PBEsol run on NbPt10Ti in C2/m finished: average DOS within approximately ±0.4 eV of the Fermi level = 0.798 states/eV per atom
PBEsol run on Mn3Pd7 in C2/m, ISPIN = 1 (remark: doubtful) finished: energy relative to the FM-initialized state = 1136 meV per Mn atom
r2SCAN run on CaMgO7V2 in C2 finished: cell volume per atom = 13.2 Å^3/atom; vs measured: CaMgO7V2 (P21/c): volume 12.36 Å³/atom (diffraction)
r2SCAN+D3(BJ) run on Se6Ti2Zr in C2/m, (001) in-plane biaxial strain of +2% finished: maximum first-shell bond length around selenium = 2.673 angstrom, out-of-plane strain ε⊥ for the (001) orientation = -1.919 %
AM05 run on As2CsMg4P in P4/mmm finished: elastic stiffness c13 = 10.16 GPa, elastic stiffness c33 = 41.40 GPa, elastic stiffness c44 = 13.32 GPa, Poisson's ratio (Voigt–Reuss–Hill average) = 0.207, polycrystalline longitudinal sound velocity = 4.213 km/s, isotropic aggregate VS = 2.560 km/s
PBEsol run on NbNi in Pmma, +2.4% uniaxial strain along [001] (remark: doubtful) finished: strain energy per atom = 4.424 meV per atom
MACE-MPA-0 (machine-learned potential) run on Ba2ClKO6 in R-3m finished: cell volume per atom = 16.3 Å^3/atom
PBEsol+DMFT run on GdMnSi in P4/nmm, (100) in-plane biaxial strain of -1% finished: maximum long-time d-shell magnetic moment in the paramagnetic phase = 1.898 μ_B, instantaneous d-shell moment (maximum over sites) = 2.602 μ_B
rVV10 run on BCl5GeH3PSi in P21/m, P = 1 GPa (remark: doubtful) finished: reciprocal of the direction-averaged inverse hole effective mass = 1.604 m0
PET-OMat-S (machine-learned potential) run on IrNb2O8W in Imm2 (remark: without LO-TO splitting) finished: ω_max(Γ) = 719 cm^-1
HSE06 run on Au3PdSr4 in Pmm2 (remark: doubtful: it includes the strain energy of another functional's geometry) finished: ΔEf = -0.72 eV/atom
optB88-vdW run on Au4Hg3 in Immm finished: average DOS within approximately ±0.2 eV of the Fermi level = 0.294 states/eV per atom
HSE06 run on Ag4Cu4Ir in I4/mmm finished: average DOS within approximately ±0.2 eV of the Fermi level = 0.263 states/eV per atom
MACE-MPA-0 (machine-learned potential) run on Nb5Cr in P4/mmm (remark: without LO-TO splitting) finished: ω_max(Γ) = 227 cm^-1
HSE06+D3 run on BrI2 in C2, +1% axial strain along [100] at fixed cross-section (remark: doubtful: it relaxed to a cell whose proportions differ from the given one's by over 8%) finished: calculated energy gap = 2.27 eV
rMS-RPBEl run on IrNi2Si4V2 in P3m1, uniaxially strained by -2% along [0001] finished: average DOS within approximately ±0.2 eV of the Fermi level = 0.478 states/eV per atom, degree of spin polarisation around EF = 13.77 %, largest local spin magnetic moment μ_spin = 0.794 μ_B
LDA run on BiCrTe2 in R-3m finished: average DOS within approximately ±0.4 eV of the Fermi level = 0.424 states/eV per atom, largest local spin magnetic moment μ_spin = 3.336 μ_B
LDA (VWN) run on BaPd5 in P6/mmm finished: average DOS within approximately ±0.2 eV of the Fermi level = 0.968 states/eV per atom
r2SCAN run on B4Nb3 in Immm, (010) in-plane biaxial strain of +0.8% finished: maximum first-shell bond length around niobium = 2.602 angstrom, out-of-plane strain ε⊥ for the (010) orientation = -0.522 %
PET-OMat-S (machine-learned potential) run on Al3B2InN6 in P3m1, P = 10 GPa finished: cell volume per atom = 9.5 Å^3/atom
PET-MAD-S 1.6 (machine-learned potential) run on CdPbSe2 in I-42d finished: cell volume per atom = 33.9 Å^3/atom
WC run on AlGaNiY in Cmc21 finished: average DOS within approximately ±0.2 eV of the Fermi level = 0.418 states/eV per atom
LDA run on Ni7Pd2 in P-62m finished: average DOS within approximately ±0.2 eV of the Fermi level = 1.954 states/eV per atom, degree of spin polarisation around EF = -76.55 %, largest local spin magnetic moment μ_spin = 0.697 μ_B
rev-vdW-DF2 run on Pt3S4Se4Sn in P3m1, P = 2 GPa finished: cell volume per atom = 19.7 Å^3/atom